First-principles data

Q: What does r2SCAN+rVV10 give for Au2Hg3S4 [C2/c, #15]?
A: The density is 8.52 g/cm³, the energy above competing phases is 34 meV/atom and the cohesive energy is 2.61 eV/atom.

Task: estimate the DFT-PBE result for UBa2S6 [P42/nmc, #137].
Answer: energy of formation -1.48 eV/atom

Q: What does DFT-HSE06 give for YBaKF6 [F-43m, #216]?
A: The computed least direct gap is 8.17 eV.

Q: What does DFT-HSE06 give for SnMgN2 [Pmc21, #26]?
A: The computed band gap is 2.17 eV.
Experimentally, SnMgN2 (alloy, Fm-3m) has a band gap of 2.3 eV.

Q: What does DFT-r2SCAN give for CdSO4 [Cmcm]?
A: The volume is 12.2 Å³/atom.
As measured, CdSO4 (Pmn21) has a volume of 12.12 Å³/atom (diffraction).

Task: estimate the DFT-HSE06 result for CsSbBr6 [F-43m, #216].
Answer: computed least direct gap 1.46 eV

Q: What does DFT-PBE give for La2TmMg [P4/mmm] (remark: 4f moments left out)?
A: The net moment is 0.00 μB/atom.

Q: What does DFT-r2SCAN give for PtMo [P4/mmm, #123]?
A: The bulk modulus is 295 GPa.

Task: estimate the r2SCAN+rVV10 result for Mn2NaAsTe [P4mm, #99].
Answer: density 4.29 g/cm³, energy above competing phases 52 meV/atom and cohesive energy 3.34 eV/atom

Q: What does DFT-PBEsol give for perovskite-type Rh3ScB (compare: mixture)?
A: The volume in PBEsol is 13.49 Å³ per atom and the formation energy in PBEsol is -0.759 eV per atom.
As measured, it has a volume of 13.56 Å³/atom (diffraction).

Task: estimate the DFT-r2SCAN result for AlOsTa2 [Fm-3m, #225].
Answer: energy of formation -0.07 eV/atom

Task: estimate the DFT-r2SCAN result for LaCrOSe [P4/nmm].
Answer: largest atomic moment 3.64 μB, magnetisation 0.00 T and lead of parallel spins over the best other order -613 meV per magnetic atom

Task: estimate the DFT-r2SCAN result for KNa2ZnH5 [I4/mcm].
Answer: density 2.09 g/cm³, energy above competing phases 18 meV/atom and cohesive energy 2.06 eV/atom

Q: What does DFT-PBE give for EuMo2Si2B4 [Immm]?
A: The volume is 12.5 Å³/atom.

Task: estimate the DFT-PBE result for GaMnLa2O6 [I4/m, #87].
Answer: computed band gap 0.00 eV

Q: What does r2SCAN+U give for FeHfB2O6 [P-1, #2] (remark: the magnetic order is undecided)?
A: The largest atomic moment is 3.52 μB, the magnetisation is 0.00 T and the lead of parallel spins over the best other order is -0.5 meV per magnetic atom.